First-principles data

DFT (r2SCAN) gives LaPbAlTiO6 (P42/mmc, no. 131) (biaxially strained by -1% in the (001) plane) a hole eff. mass (directional harmonic avg.) of 0.823 m_0, an energy relative to the unstrained structure of 2.809 meV per atom and an average in-plane stress (tensile positive) of -3.706 GPa.
PBE+D3(BJ) gives GaTaAs2Br2 (Pm, no. 6) (remark: doubtful) a hole eff. mass (directional harmonic avg.) of 0.603 m_0.
DFT (PBEsol) gives HfSi3CGe3 (Pmm2, no. 25) a longest center-to-vertex distance in the Hf coordination polyhedron of 2.175 Å.
DFT (PBE) predicts that NaLaHf2O6 (Fm-3m, no. 225) has an average volume per atom of 13.8 Å³/atom.
DFT (r2SCAN) gives Hf2NbTi5Si8 (Pmm2, no. 25) (biaxially strained by +2.4% in the (010) plane) a cell parameter a of 3.720 Å, a unit-cell parameter b of 7.290 Å, a lattice parameter c of 9.422 Å, a calculated density of 5.940 g/cm³, an average nearest-neighbor distance of 2.596 Å and a shortest bond length from Nb to its first coordination sphere of 2.653 Å.
PBE+D3(BJ) gives ZnSiN2 (P-6m2) (remark: without LO-TO splitting) a highest-frequency Γ mode without LO–TO splitting of 720 1/cm.
DFT (r2SCAN) predicts that Ge3Si5 (Pm, no. 6) has a ΔEf of 0.01 eV atom⁻¹.
DFT (r2SCAN) gives Zn3S2Se (R3, no. 146) an average volume per atom of 20.6 Å³/atom.
DFT (PBEsol) gives rocksalt cadmium(II) sulfide (Fm-3m, no. 225) a calculated density of 6.117 g/cm³, an average nearest-neighbor distance of 2.697 Å, a cell parameter a of 5.393 Å and a S-site bond length averaged over the 6 nearest neighbours of 2.697 Å. When CdS (Fm-3m) is measured, a = 5.464 Å (powder). When CdS (greenockite, hexagonal, P63mc) is measured, the density is 4.82 g/cm³.
DFT (r2SCAN) gives rutile-type zirconium oxide (remark: without LO-TO splitting) a highest-frequency Γ mode without LO–TO splitting of 778 1/cm. In the lab, ZrO2 (monoclinic, P21/c) shows a highest zone-centre phonon of 757 cm⁻¹ (highest Raman-active mode, Raman spectroscopy).
MACE-MPA-0 (machine-learned potential) gives InSnTe2 (P4/mmm, no. 123) (biaxially strained by -1% in the (001) plane) (remark: without LO-TO splitting) a highest-frequency Γ mode without LO–TO splitting of 80 1/cm.
DFT (PBEsol) predicts that LiBiO3 (R-3c) has a B0 of 116 GPa.
DFT (PBEsol) predicts that KLiTa2O6 (R32, no. 155) has an average volume per atom of 12.0 Å³/atom.
HSE06@PBE predicts that Mg4GeSnO8 (P3m1, no. 156) has a theoretical Eg^dir of 4.395 eV.
DFT (PBEsol) predicts that a 2D slab of InGaSe2 (biaxial strain ε∥ = -0.75%) has a lowest zone-center optical phonon frequency (negative if imaginary) of 44.31 1/cm.
DFT-LDA gives ScAlP2 (P3m1, no. 156) (remark: without LO-TO splitting) a highest-frequency Γ mode without LO–TO splitting of 394 1/cm.
DFT (PBEsol) gives S (P3221) a lowest zone-center optical phonon frequency (negative if imaginary) of 109.6 1/cm.
DFT (PBEsol) predicts that Li2NbBiSe6 (R-3, no. 148) (3 GPa) has a cell parameter a of 6.169 Å, a lattice parameter c of 18.95 Å, a calculated density of 6.296 g/cm³, an average nearest-neighbor distance of 2.579 Å, a shortest bond length from Nb to its first coordination sphere of 2.545 Å and a longest center-to-vertex distance in the Nb coordination polyhedron of 2.545 Å.
DFT (r2SCAN) predicts that Cd4Zn2SSe5 (P3m1) (-0.5% biaxial strain in the (0001) plane) has a cell parameter a of 4.164 Å, a lattice parameter c of 20.83 Å, a calculated density of 5.349 g/cm³, an average nearest-neighbor distance of 2.526 Å, a shortest bond length from Zn to its first coordination sphere of 2.448 Å and a longest center-to-vertex distance in the Zn coordination polyhedron of 2.517 Å.
DFT (r2SCAN) predicts that PbSi5C4Ge2 (R3, no. 146) has a hole eff. mass (directional harmonic avg.) of 0.391 m_0.
MACE-MPA-0 (machine-learned potential) predicts that KBiSn2O6 (C2/m) (remark: without LO-TO splitting) has a highest-frequency Γ mode without LO–TO splitting of 694 1/cm.
DFT (PBEsol) predicts that HfNbO4 (Cmmm, no. 65) has a ΔEf of -2.99 eV atom⁻¹.
PET-OMat-S (machine-learned potential) predicts that ScGaAl2N4 (P-42m) (remark: without LO-TO splitting) has a highest-frequency Γ mode without LO–TO splitting of 685 1/cm.
CHGNet 0.3.0 (machine-learned potential) gives rocksalt yttrium monoarsenide a longitudinal sound velocity vl (polycrystalline) of 3.944 km s⁻¹, a shear sound speed (polycrystalline) of 1.621 km s⁻¹ and a Debye temperature from elastic constants of 187.4 K.